Zr6RuIn2 in P-62m was studied in DFT-PBEsol, where its volume equals 21.2 Å³/atom. LiRhS2 in P-3m1 was studied in r2SCAN+D3(BJ), where its volume equals 15.3 Å³/atom. Ti2ZrVGe2 in P-4m2 was studied in DFT-HSE06, where its volume equals 16.7 Å³/atom. Within DFT-PBEsol, L12 Pd3Sn is found to have a volume of 15.7 Å³/atom. Experiment gives it a volume of 15.61 Å³/atom (diffraction). Within DFT-r2SCAN, wurtzite zinc sulphide (under biaxial strain of +1% in the (10-10) plane) is found to have a volume of 19.8 Å³/atom. Measurements on unstrained ZnS (P63mc) find a volume of 19.81 Å³/atom (diffraction). Y3Hg2In in P4/mmm was studied in r2SCAN+SOC, where its volume equals 25.6 Å³/atom. Within MS1, AgAlTeSe in Pm is found to have a volume of 27.9 Å³/atom. CdZn2SeTe2 in P3m1 was studied in PET-MAD-S 1.6 (machine-learned potential), where its volume equals 28.6 Å³/atom.